1. Co3Ag2Cu [P3m1]: EAM (force field) second-order elastic constant C$_{44}$ 35.40 GPa, Poisson's ratio (Hill) 0.364, polycrystalline longitudinal elastic wave velocity v$_l$ 4.574 km s⁻¹, shear sound speed (polycrystalline) 2.115 km s⁻¹, Debye temperature (elastic) 298.0 K
2. ordered Sn$_{0.5}$Ge$_{2.5}$N$_4$ [F$\bar{4}$3m], -1.6% uniaxial strain along [001]: DFT (PBE) calculated density 6.536 g/cm³, average distance from each atom to its closest neighbor 1.976 angstrom, shortest Sn–neighbor distance in the first coordination shell 2.034 angstrom, distance from Sn to its farthest first-shell neighbor 2.034 angstrom, avg. transverse strain ε$_T$ 0.542 %
3. C1 Ge3 Si4 [P$\bar{4}$3m], +3% uniaxial strain along [111], other dimensions held: DFT (PBE) average distance from each atom to its closest neighbor 2.181 angstrom, shortest Si–neighbor distance in the first coordination shell 2.043 angstrom, distance from Si to its farthest first-shell neighbor 2.082 angstrom
4. ZnInAlS4 [I-4]: DFT-LDA effective mass of electrons 0.23 m_0
5. PtSi [F-43m], at 12 GPa: PET-MAD-S 1.6 (machine-learned potential) V/N 18.1 A^3/atom [lab value: PtSi (Pnma) at ambient pressure: volume 14.79 Å³/atom (diffraction)]
6. PbSi9 [I-4m2]: GFN1-xTB (tight binding) (remark: without LO-TO splitting) highest-frequency Γ mode without LO–TO splitting 428 1/cm
7. HgCd2S2Se [P3m1]: DFT (PBEsol) E$_{form}$ -0.44 eV atom⁻¹
8. tin silicide (SnSi$_2$) [Imm2], +1.12% shear strain between [010] and [001]: PBE0@PBE computed bandgap energy 1.41 eV
9. vanadium tin selenide (VSnSe$_4$), atomically thin sheet, -2% uniaxial strain along a shortest lattice vector: DFT (PBEsol) a 3.395 angstrom, b lattice parameter 6.617 angstrom, average distance from each atom to its closest neighbor 2.514 angstrom, distance between the outermost atomic planes 3.144 angstrom, shortest Se–neighbor distance in the first coordination shell 2.463 angstrom, distance from Se to its farthest first-shell neighbor 2.732 angstrom
10. CdHg4ZnTe6 [Cm]: Stillinger-Weber (force field) lowest optical-branch frequency at the BZ center (negative for an imaginary mode) 42.25 1/cm
11. TiNb$_3$Co$_4$ intermetallic [P4/mmm], -2% biaxial strain in the (001) plane: DFT (PBE) mean density of states in a window of roughly ±0.2 eV centred on E$_F$ 1.032 states/eV per atom, spin polarization near E$_F$ 28.82 %, largest on-site spin moment 1.260 Bohr magnetons, strain energy E$_s$ 9.179 meV atom⁻¹, average of the two in-plane principal stresses (tension taken as positive) -4.147 GPa
12. Fe$_3$CoPt$_8$ intermetallic [P2/m]: DFT-LDA (remark: not the ground state) E$_{form}$ -0.13 eV atom⁻¹
13. RuIr [P4/mmm]: DFT (PBE) E$_{form}$ -0.03 eV atom⁻¹
14. bismuth oxide (Bi$_2$O$_3$) [P$\bar{4}$b2]: MS2 (remark: doubtful: it includes the strain energy of another functional's geometry) total-energy difference E − E_P21/c 264.2 meV atom⁻¹
15. Na2TiMoO6 [R3], +3% biaxial strain in the (0001) plane: PET-OMAD-S (machine-learned potential) strain energy E$_s$ 14.26 meV atom⁻¹, average of the two in-plane principal stresses (tension taken as positive) 6.278 GPa
16. SnGe4SeTe4 [R3m]: LAK (remark: doubtful: it includes the strain energy of another functional's geometry) E$_{form}$ 0.01 eV atom⁻¹